Calculated properties

## Y2NpS3 (I4/mmm)
r²SCAN results
largest atom-resolved magnetic moment: 3.59 μB
magnetization: 0.00 T
spin polarization ratio at the Fermi energy (absolute value): 0.00 %
energy gain of the FM state over the most stable alternative spin configuration: -97 meV per magnetic atom

## Cs4Re6S13 (C2/c)
r2SCAN+rVV10 results
crystal density: 6.00 g/cc
E_compound − E_competing phases: -8 meV/atom
atomisation energy per atom: 4.89 eV per atom

## La₇GeP₅ (No. 63)
r2SCAN+rVV10 results
average volume per atom: 28.9 Å^3/atom

## Zr₃SiO₈ (No. 215)
r²SCAN results
lattice thermal conductivity along the most conductive direction at 300 K (BTE, r2SCAN): 7.43 W/m·K

## defect chalcopyrite zinc aluminum selenide
HSE06 with spin-orbit coupling where it matters, at 300 K results
valence-band DOS effective mass md* from HSE06: 1.65 m0

## Zr₃Ge (No. 86)
r²SCAN results
net magnetization: 0.00 μB per atom

## beta-chromium orthophosphate
r2SCAN+U results
G-modulus: 89 GPa
elastic modulus (E): 219 GPa

## GeMoO₄ (No. 109)
Boltzmann equation in r2SCAN results
remark: without scattering by electrons or spins
r2SCAN anisotropy ratio (max/min) of the lattice thermal conductivity κL at 300 K: 1.7
κ_lat along the lowest-conductivity axis (T = 300 K, r²SCAN): 18.44 W/m·K
average lattice thermal conductivity at 300 K from the Boltzmann transport equation with r2SCAN: 22.74 W/m·K

## MnNi5 (P4/mmm)
r2SCAN, with independent particles results
Im(ñ) of the film at 365 nm: 3.26
optical constant n of the film at a wavelength of 365 nm: 1.72

## Hg₅Pb (No. 59), wavelength: 532, thickness: 10
PBEsol results
smallest principal plasma frequency ħω_p: 6.38 eV
intermediate principal plasma energy normalized to the largest: 0.94
optical reflectivity at a wavelength of 532 nm: 73 %
localized surface plasmon resonance quality factor −ε1/ε2 at 532 nm: 0.94
CIE L*: 89
a* (+ red, − green): 1

## AgSnF₆ (No. 2)
HSEsol results
average volume per atom: 15.3 Å^3/atom
expt.: volume 14.73 Å³/atom (diffraction)

## Ba₂YAg₅S₆ (No. 12)
r²SCAN results
G-modulus: 23 GPa
elastic modulus (E): 62 GPa

## (011) Ag₂ZnSiO₄ surface (No. 7)
r2SCAN+rVV10 results
remark: may be polar
surface energy σ: 0.88 J/m^2

## BeB₂C₂ (No. 59)
r²SCAN results
crystal density: 2.33 g/cc
E_compound − E_competing phases: 12 meV/atom
atomisation energy per atom: 6.41 eV per atom

## NaZnAs (P4/nmm)
HSE06 results
net magnetization: 0.00 μB per atom

## MnSnF₆ (No. 148)
Boltzmann equation in r2SCAN+rVV10 results
remark: without scattering by spins
ratio of maximum to minimum directional lattice thermal conductivity at 300 K from the Boltzmann transport equation with the r2SCAN functional: 1.39
κ_lat along the lowest-conductivity axis (T = 300 K, BTE, r²SCAN): 4.02 W/m·K
r²SCAN+rVV10 κl,avg at T = 300 K: 4.55 W/m·K

## Nb2Pd (Fmmm)
r²SCAN results
average volume per atom: 16.8 Å^3/atom

## FeCo₅Ga₄ (No. 166), wavelength: 555, thickness: 200
r²SCAN results
yellowness (b*): 7
CIELAB chroma: 9
fraction of incident solar radiation absorbed by a flat surface: 42 %
daylight transmittance at a film thickness of 200 nm: 0.00 %
photon-energy span of the hyperbolic band: 0.04 eV
reflectivity difference ΔR between polarisations at λ = 555 nm: 7 points

## La₄GeS₃ (No. 139)
r²SCAN results
net magnetization: 0.00 μB per atom

## Gd₃CuO₆ (No. 2), temperature: 300
Boltzmann equation in r2SCAN+U results
remark: without scattering by spins
Tr(κph)/3 at 300 K from the phonon Boltzmann equation at the r2SCAN+U level: 3.36 W/m·K
lattice thermal conductivity along the least conductive direction at 300 K (r2SCAN+U): 2.92 W/m·K
ratio of the largest to the smallest principal lattice thermal conductivity at 300 K in r2SCAN with a Hubbard U correction: 1.26

## 2H-copper aluminum dioxide (No. 194)
DD-RSH-CAM with spin-orbit coupling results
computed Eg^dir − Eg (DD-RSH-CAM): 0.84 eV

## triclinic CaSi₂O₅
r²SCAN results
net magnetization: 0.00 μB per atom

## Si₂Se (No. 18)
r2SCAN+rVV10 results
net magnetization: 0.00 μB per atom

## Er₅Ir₂O₁₂ (No. 12)
r²SCAN results
remark: 4f levels left out
computed band gap Eg: 0.00 eV